Simulation summary

Within DFT-HSE06, TiAuIn2 in P4/mmm (-1.2% uniaxial strain along [001]) is found to have a volume of 19 Å³/atom.
Within PET-OMat-S (machine-learned potential), trigonal Ag1 Cl6 Ir1 Tl2 in P-3m1, no. 164 is found to have a volume of 30 Å³/atom.
orthorhombic B1 S1 in Fmm2, no. 42 was studied in HSE06+D3, where its volume equals 14 Å³/atom.
Experiment gives unstrained GaN (P63mc) a volume of 11.52 Å³/atom (diffraction). rock-salt GaN in Fm-3m, no. 225 (+3% (110) biaxial strain) was studied in TM, where its volume equals 10 Å³/atom.
monoclinic Nb3 O10 V1 in Pm, no. 6 was studied in rVV10, where its volume equals 13 Å³/atom.
orthorhombic Mo1 S4 Zr1 in Pmmn, no. 59 (uniaxially strained by +2.4% along [100]) was studied in r2SCAN+D3(BJ), where its volume equals 20 Å³/atom.
rhombohedral Cd1 Mg1 S2 in R3m, no. 160 was studied in N12, where its volume equals 23 Å³/atom.
Within DFT-HSE06, tetragonal Cu2 Mg3 Rh1 in P4/mmm, no. 123 is found to have a volume of 15 Å³/atom.
Within DFT (LDA), B4 MgSe (+2% (0001) biaxial strain) is found to have a volume of 26 Å³/atom.
PdAu2Zn in I-4m2 was studied in DFT-r2SCAN, where its volume equals 16 Å³/atom.
Within DFT (LDA), rhombohedral As1 B2 Sb1 in R3m, no. 160 is found to have a volume of 16 Å³/atom.
hexagonal S1 Se1 Zr4 in P-6m2, no. 187 was studied in PET-MAD-S 1.6 (machine-learned potential), where its volume equals 21 Å³/atom.
cubic Cd1 In1 Rh2 in Fm-3m, no. 225 was studied in r2SCAN+SOC, where its volume equals 16 Å³/atom.
NiPSe in Pmn21 was studied in HISS, where its volume equals 16 Å³/atom.
Within DFT (LDA), rhombohedral Hg2 S5 Zn3 in R3m, no. 160 (uniaxially strained by +2% along [11-20]) is found to have a volume of 21 Å³/atom.
As measured, unstrained SnSe (Fm-3m) has a volume of 27.27 Å³/atom (diffraction). rock-salt SnSe in Fm-3m (+1.2% uniaxial strain along [110]) was studied in DFT-PBEsol, where its volume equals 26 Å³/atom.
Within DFT (LDA), tetragonal Cs4 Li3 Na1 Se4 in I-42m, no. 121 is found to have a volume of 28 Å³/atom.
orthorhombic Pb1 S2 in Pnnm, no. 58 was studied in rVV10, where its volume equals 29 Å³/atom.
hexagonal Ga1 Lu1 Ni1 in P-6m2, no. 187 was studied in DFT-r2SCAN, where its volume equals 17 Å³/atom.
Within revTPSS, rhombohedral B1 Br1 N2 Sr2 in R-3m, no. 166 is found to have a volume of 22 Å³/atom.
Within DFT-HSE06, tetragonal Cu2 Sr1 Te2 in I4/mmm, no. 139 (uniaxially strained by -2.4% along [100]) is found to have a volume of 24 Å³/atom.
rhombohedral O8 Rb2 Se2 Sr1 in R-3m, no. 166 was studied in DFT-PBEsol, where its volume equals 16 Å³/atom.
Within SCAN+rVV10, monoclinic Cu1 In1 Se3 Zr1 in P2_1/m, no. 11 is found to have a volume of 24 Å³/atom.
orthorhombic Al3 As1 In1 P3 in Pmm2, no. 25 was studied in DFT-r2SCAN, where its volume equals 22 Å³/atom.